Simulation summary

| crystal | symmetry | case | experiment | method | calculated maximum bandgap in the neighbourhood of the Fermi energy [eV] | calculated E_LUMO − E_HOMO [eV] |
|---|---|---|---|---|---|---|
| hexagonal GaSe | P6̄m2, #187 | indium-on-selenium substitution (site 2 of 2), 1 in 16 | undoped GaSe (P-6m2): band gap = 1.94 eV (band-edge photoluminescence peak) | r²SCAN+D3(BJ) | 0.259 | 0.000 |